First-principles data

compound & symmetry & system & expt. & method & remark & result \\
\hline
HfSi & Pnma & on the lattice of TiSi & - & WC & - & density of states N(E) averaged over approximately E$_F$ ± 0.4 eV 0.224 states/eV per atom \\
LiC & Immm & +1.5% biaxial strain in the (001) plane & unstrained LiC (Immm): volume = 11.99 Å³/atom (diffraction) & PBE+D3(BJ) & - & volume per atom 11.5 Å^3/atom \\
PbCsBr$_2$I & Pmmm & - & - & DFT-PBE & - & ΔE$_f$ -1.27 eV atom⁻¹ \\
Ga$_3$Au$_3$Hf$_2$ & Amm2 & - & - & RPBE & - & density of states N(E) averaged over approximately E$_F$ ± 0.2 eV 0.532 states/eV per atom \\
orthorhombic CaCl2 & Pnnm & - & - & PW91 & without LO-TO splitting & ω$_{max}$(Γ) 239 cm^-1 \\
Ru$_2$LaBaO$_6$ & Fm$\bar{3}$m & - & - & SevenNet-l3i5 (machine-learned potential) & - & polycrystalline P-wave velocity 5.804 km s⁻¹; polycrystalline shear wave velocity 2.775 km s⁻¹; elastic Debye temperature θ$_D$ 394.2 K \\
L11 PtCo & - & -4.5% uniaxial strain along [0001] & unstrained PtCo (P4/mmm): volume = 13.34 Å³/atom (diffraction) & MEAM (force field) & - & volume per atom 13.4 Å^3/atom \\
ordered Ge$_{0.75}$Si$_{0.25}$ & P$\bar{6}$m2 & +3% uniaxial strain along [0001] & - & DFT (r2SCAN) & - & elastic strain energy 9.777 meV/atom; uniaxial stress (+ tensile, − compressive) 4.904 GPa \\
W2S3Se & - & sheet, +1% uniaxial strain in its plane, at right angles to a shortest lattice vector & - & hybrid DFT (HSE06) & - & theoretical E$_g$^dir 2.387 eV \\
ordered Hg$_{0.2}$Mg$_{0.8}$Te & I$\bar{4}$ & - & - & PET-OMat-S (machine-learned potential) & - & volume per atom 35.0 Å^3/atom \\
NiAs-type MgTe & P6$_3$/mmc & +2% biaxial strain in the (10-10) plane & unstrained MgTe (phase not stated): band gap = 3.49 eV & HSE06@PBE & - & theoretical energy band gap 1.49 eV \\
Au3Cd2 & P-3m1 & - & - & DFT-PBEsol & - & volume per atom 20.1 Å^3/atom \\
rock-salt CdTe & Fm$\bar{3}$m & - & - & DFT-PBEsol & - & density of states N(E) averaged over approximately E$_F$ ± 0.2 eV 0.442 states/eV per atom; average electron speed at the Fermi level 6.037 10⁵ m/s \\
ordered Hf$_{0.5}$Zr$_{0.5}$N & P4/nmm & - & - & DFT (r2SCAN) & - & density of states N(E) averaged over approximately E$_F$ ± 0.2 eV 0.298 states/eV per atom \\
PtNbSe$_4$ & P2/m & - & - & rVV10 & - & ΔE$_f$ -0.44 eV atom⁻¹ \\
NbSi$_5$C$_6$ & P3m1 & - & - & RPBE & - & density of states N(E) averaged over approximately E$_F$ ± 0.4 eV 0.199 states/eV per atom \\
ZrMgO$_3$ & Cm & -2.4% biaxial strain in the (001) plane & - & GLLB-SC & - & hole effective mass (harmonic mean over directions) 1.593 m_0 \\
AlGaInSb$_3$ & P1 & P1 order with 62% unlike pairs & - & PET-OMAD-S (machine-learned potential) & - & G$_{VRH}$ 23.69 GPa; E$_{Hill}$ 60.60 GPa; maximum phonon frequency at Γ (simulation cell) 302.5 cm^-1; relative energy vs. Cm ordering 0.317 meV/atom; Poisson's ratio (Hill) 0.279; empirically estimated Vickers hardness 3.577 GPa \\
B$_4$N$_3$P & Imm2 & - & - & PET-OMAD-S+D3(BJ) (machine-learned potential) & - & volume per atom 10.4 Å^3/atom \\
C & - & 2D slab, +1.2% uniaxial strain in its plane, at right angles to a shortest lattice vector & - & DFT-PBEsol & - & lowest zone-center optical phonon frequency (negative if imaginary) 875.5 cm^-1 \\
ordered K$_3$P$_{0.5}$As$_{0.5}$ & P$\bar{6}$m2 & - & - & PBE+D3(BJ) & - & volume per atom 35.0 Å^3/atom \\
delta-MoN & P6$_3$mc & +2.25% shear strain between [0001] and [1-100] & - & DFT (LDA) & - & density of states N(E) averaged over approximately E$_F$ ± 0.4 eV 0.399 states/eV per atom \\
SrMg2SnH8 & P-3m1 & - & - & HSE03 & - & theoretical E$_g$^dir 2.570 eV \\
Ni$_8$PtFe$_2$Mn & Pmm2 & - & - & PET-OMat-S (machine-learned potential) & without LO-TO splitting & ω$_{max}$(Γ) 273 cm^-1 \\
PbZrBa$_2$O$_6$ & P4/mmm & +1% uniaxial strain along [001] & - & SevenNet-0 (machine-learned potential) & - & volume per atom 16.0 Å^3/atom \\
BaSrZr2O6 & P4/mmm & - & - & DFT-PBEsol & - & volume per atom 14.3 Å^3/atom \\
AlCoCu & Pmmm & - & - & PET-OMat-S (machine-learned potential) & - & bulk modulus K 122 GPa \\
In$_5$Cl$_9$ & R$\bar{3}$c & at 3 GPa & - & HSE06@PBE & - & theoretical energy band gap 3.25 eV \\
AlInGaScO$_6$ & Cm & +0.8% uniaxial strain along [010] & - & DFT-PBEsol & doubtful & hole effective mass (harmonic mean over directions) 1.937 m_0 \\
MoOSe & P213 & - & - & DFT-PBEsol & - & density 7.370 g/cm³; average nearest-neighbor distance ⟨d$_{NN}$⟩ 2.232 angstrom; unit cell dimension a 5.562 angstrom; average nearest-neighbor distance at the 3-coordinate Mo site 2.057 angstrom \\
AlN & - & 2D slab & - & DFT-PBE & - & ionization energy 5.32 eV \\
NiCoGeSi & P2$_1$ & - & - & DFT-PBEsol & - & volume per atom 11.6 Å^3/atom \\